| Formula | Symmetry | System | Method | Remark | Highest optical phonon frequency at Γ [cm⁻¹] | expt. |
|---|---|---|---|---|---|---|
| TaNbW2 | P2/m | - | PBEsol | without LO-TO splitting | 248 | - |
| ScInN2 | P4/mmm | [110] axis strained by +3.6%, remaining dimensions unchanged | PBEsol | without LO-TO splitting | 500 | - |
| calcium sulphide (CaS) | Fm-3m | constrained to the SrS lattice | r2SCAN | without LO-TO splitting | 143 | - |
| B1 zirconium mononitride | - | +3% biaxial strain parallel to (001) | PBE | without LO-TO splitting | 495 | - |
| tellurium-I | - | - | CHGNet 0.3.0 (machine-learned potential) | doubtful: it relaxed to a cell whose proportions differ from the given one's by over 8%; without LO-TO splitting | 141 | highest zone-centre phonon = 141.1 cm⁻¹ (hexagonal (trigonal) tellurium, Raman) |
| Y2AgGa | P4/mmm | - | PBE | without LO-TO splitting | 146 | - |
| molybdenum diselenide (MoSe2) | - | sheet, constrained to the MoS2 lattice | PBE | without LO-TO splitting | 348 | - |
| L12 PdCu3 | Pm-3m | +2% biaxial strain parallel to (111) | PBEsol | without LO-TO splitting | 248 | - |
| Al2PAs | P3m1 | - | LDA | without LO-TO splitting | 457 | - |
| CdI2-type magnesium dichloride | - | +1.5% biaxial strain parallel to (0001) | LDA | without LO-TO splitting | 343 | - |
| LiRhAl2 | Fm-3m | - | r2SCAN | without LO-TO splitting | 463 | - |
| InGa3O6 | R3 | - | PET-OMAD-S (machine-learned potential) | without LO-TO splitting | 644 | - |
| zirconium orthosilicate (ZrSiO4) | Cmmm | - | PBE | without LO-TO splitting | 813 | ZrSiO4 (zircon, tetragonal, I41/amd): highest zone-centre phonon = 1008 cm⁻¹ (Raman spectroscopy) |
| BeZn2S2Se | P3m1 | - | PET-OMAD-S (machine-learned potential) | without LO-TO splitting | 579 | - |
| Ta4Nb3C7 | R3m | - | PET-OMat-S (machine-learned potential) | without LO-TO splitting | 645 | - |
| 3C-silicon carbide | F-43m | uniaxial strain ∥ [110]: +3% | Vashishta (force field) | without LO-TO splitting | 885 | unstrained SiC (3C (zinc blende), F-43m): highest zone-centre phonon = 797.5 cm⁻¹ (292 K, FTIR reflectance) |